CsCNS (100) surface (#62), 4.0 Å film | HSE06@PBE | computed direct gap E<sub>g</sub>,dir: 5.182 eV
KF, (001) film, about 14 Å thick, with Rb for the outermost K | LDA | computed direct gap E<sub>g</sub>,dir: 5.050 eV
indium mononitride, film, in (110) orientation,, about 11 Å thick, with Ga for the outermost In | HSE06@PBE | computed direct gap E<sub>g</sub>,dir: 0.936 eV
NbVO<sub>5</sub> (#8) | r2SCAN+rVV10 | computed direct gap E<sub>g</sub>,dir: 2.321 eV
Hg<sub>2</sub>ZnSTe<sub>2</sub> (010) surface (#44), 6.6 Å film | PBE+D3 | computed direct gap E<sub>g</sub>,dir: 0.600 eV
NaCl-type strontium monosulfide (001) surface, 17.9 Å film | PBEsol | computed direct gap E<sub>g</sub>,dir: 2.283 eV [lab value: bulk SrS (NaCl structure, Fm-3m): smallest direct gap 4.83 eV (2 K, at X)]
yttrium(III) oxide (0001) surface (#167), 5.1 Å film | HSE06 | computed direct gap E<sub>g</sub>,dir: 3.480 eV [lab value: bulk Y2O3 (cubic, Ia-3): band gap 5.6 eV]
tetradymite-type Bi<sub>2</sub>Se<sub>2</sub>Te | PBE0@PBE | computed direct gap E<sub>g</sub>,dir: 1.477 eV [lab value: Bi2Se2Te (alloy, R-3m): band gap 0.25 eV (ARPES at 10-80 K)]
Mg<sub>3</sub>H<sub>2</sub>Cl<sub>4</sub> (#139) | HSE06@PBE | computed direct gap E<sub>g</sub>,dir: 5.213 eV
chalcopyrite cadmium silicon diarsenide (110) surface, 4.2 Å film | HSE06@PBE | computed direct gap E<sub>g</sub>,dir: 1.642 eV [lab value: bulk CdSiAs2 (I-42d): band gap 1.52 eV]
cubic CsO<sub>4</sub>Cl (001) surface, 8.1 Å film | PBEsol | computed direct gap E<sub>g</sub>,dir: 5.620 eV
2H-molybdenum(IV) telluride, freestanding sheet, 1 layer | rev-vdW-DF2 | computed direct gap E<sub>g</sub>,dir: 1.130 eV [lab value: bulk MoTe2 (P63/mmc): smallest direct gap 1.03 eV (room-temperature photoluminescence)]
bismuth trisulfide (#166) | HSE06@PBE | computed direct gap E<sub>g</sub>,dir: 1.270 eV [lab value: Bi2S3 (Pnma): smallest direct gap 1.7 eV (electrodeposited film)]
InGa<sub>4</sub>As<sub>4</sub>Sb (11-20) surface (#160), 6.2 Å film | HSEsol | computed direct gap E<sub>g</sub>,dir: 0.928 eV
ZrO2, (100) film, about 9 Å thick | WC | computed direct gap E<sub>g</sub>,dir: 3.076 eV
ST12 germanium (001) surface, 8.9 Å film, hydrogen-capped | PBE | computed direct gap E<sub>g</sub>,dir: 1.351 eV
In<sub>3</sub>AlGa<sub>2</sub>S<sub>3</sub>Se<sub>3</sub> (#8), freestanding sheet, 3 layers | PBE0@PBE (remark: doubtful: differences from other cells or methods may come from unequal k-meshes, smearings or other settings) | computed direct gap E<sub>g</sub>,dir: 2.231 eV
CsCl-type CsBr (Pm-3m), (110) surface, 12.0 Å film | HSE06@PBE | computed direct gap E<sub>g</sub>,dir: 5.047 eV [lab value: bulk CsBr (Pm-3m): band gap 7.3 eV]
GaAlO3 (R-3), (11-20) surface, 4.9 Å film | PBE+D3(BJ) | computed direct gap E<sub>g</sub>,dir: 1.944 eV [lab value: GaAlO3 (alloy, R-3c): band gap 6.45 eV (film, XPS energy-loss onset)]
titanium(IV) oxide (010) surface (#62), 3.8 Å film | HSE06 | computed direct gap E<sub>g</sub>,dir: 5.229 eV [lab value: bulk TiO2 (anatase, I41/amd): smallest direct gap 3.5 eV]
Sn<sub>3</sub>ZnO<sub>4</sub> (#25) | HSE06@PBE | computed direct gap E<sub>g</sub>,dir: 2.334 eV
Bi<sub>3</sub>SbTe<sub>6</sub> (#8), freestanding sheet, 3 layers | HSE06@PBE | computed direct gap E<sub>g</sub>,dir: 0.640 eV
polar orthorhombic hafnium dioxide (100) surface (#29), 10.6 Å film | LDA | computed direct gap E<sub>g</sub>,dir: 3.928 eV [lab value: bulk HfO2 (monoclinic, P21/c): smallest direct gap 5.61 eV (powder, 300 K, diffuse reflectance)]
InGa<sub>2</sub>Al<sub>2</sub>As<sub>5</sub> (#119) | PBEsol | computed direct gap E<sub>g</sub>,dir: 0.597 eV